DFT results

crystal & space group & system & functional & remark & computed electronic band gap [eV] & experimental value \\
\hline
LiH₂N & P-42₁m, no. 113 & - & SCAN & - & 4.45 & - \\
Ga2O3 & Pbcn & - & PBEsol & - & 2.29 & Ga2O3 (C2/m): band gap = 4.9 eV (bulk) \\
cubic Sr₂ZnMoO₆ & - & at p = 7.5 GPa & HSE06@PBE & - & 4.02 & Sr2ZnMoO6 (I4/m) at ambient pressure: band gap = 2.7 eV (powder, diffuse reflectance) \\
zinc-blende aluminum nitride & - & - & TASK & - & 4.63 & band gap = 5.34 eV (zinc blende, indirect) \\
ordered AlP₀.₇₅As₀.₂₅ & Pm, no. 6 & +0.75% (100) biaxial strain & HSE06@PBE & - & 2.14 & - \\
ordered Na₀.₇₅Li₀.₂₅Br & P-43m, no. 215 & - & HSE06@PBE & - & 5.42 & - \\
NbWS4 & Cm & +3.6% shear strain between [001] and [010] & PBE+D3(BJ) & - & 0.00 & - \\
CrAsSe₄ & - & ultrathin sheet, biaxially strained in plane by +1.5% & HSEsol & - & 0.00 & - \\
BaTi₂SnO₆ & P4/mmm, no. 123 & in the PbTi₂SnO₆ lattice & PBEsol+U & - & 1.67 & - \\
strontium hafnate & R3m, no. 160 & at p = 10 GPa & GW (G0W0@PBE) & - & 5.56 & SrHfO3 (cubic perovskite, Pm-3m) at ambient pressure: band gap = 6.1 eV \\
Be₅Pt & F-43m, no. 216 & - & r2SCAN & doubtful: the gap is so narrow that the bands may be crossed or inverted & 0.06 & - \\
NbPBr & P-6m2 & -1.5% biaxial strain in the (0001) plane & rSCAN & - & 0.00 & - \\